Simulation summary

In the lab, O3Pb2 (P21/c) at ambient pressure shows a volume of 15.28 Å³/atom (diffraction). When O3Pb2 (#14) (8 GPa) is calculated with PBEsol, the average volume per atom is 14.3 Å³ per atom.
In the lab, O2Pb (P42/mnm) shows a volume of 13.87 Å³/atom (diffraction). We ran SCAN+rVV10 on beta-O2Pb (#136) and found that its average volume per atom is 14.0 Å³ per atom.
When MnZnGa (P4/nmm) is calculated with r2SCAN, the average volume per atom is 15.2 Å³ per atom.
We ran r2SCAN+D3(BJ) on RbSc2Cl7 (Cmmm) (-3% biaxial strain in the (001) plane) and found that its average volume per atom is 24.7 Å³ per atom.
We ran r2SCAN on AgAu2Ga (#139) and found that its average volume per atom is 17.1 Å³ per atom.
When In2PbSn (#119) (under uniaxial strain of +1% in the [010] direction) is calculated with LDA, the average volume per atom is 26.3 Å³ per atom.
We ran PET-MAD-S 1.6 (machine-learned potential) on GaIn3S3Te (#6) and found that its average volume per atom is 26.0 Å³ per atom.
We ran PET-OMAD-S (machine-learned potential) on ScSn2 (#63) and found that its average volume per atom is 22.7 Å³ per atom.
When Cd2Pb2S3Te (#8) (under uniaxial strain of +1.6% in the [010] direction) is calculated with PBEsol, the average volume per atom is 24.7 Å³ per atom.
In experiments on AlNi (Pm-3m), the volume is 11.96 Å³/atom (diffraction). When β-AlNi is calculated with PBEsol, the average volume per atom is 11.7 Å³ per atom.
We ran PBEsol on AlRbS2 (#40) and found that its average volume per atom is 31.0 Å³ per atom.
When Al4O8Ti (#12) is calculated with HSEsol, the average volume per atom is 10.0 Å³ per atom.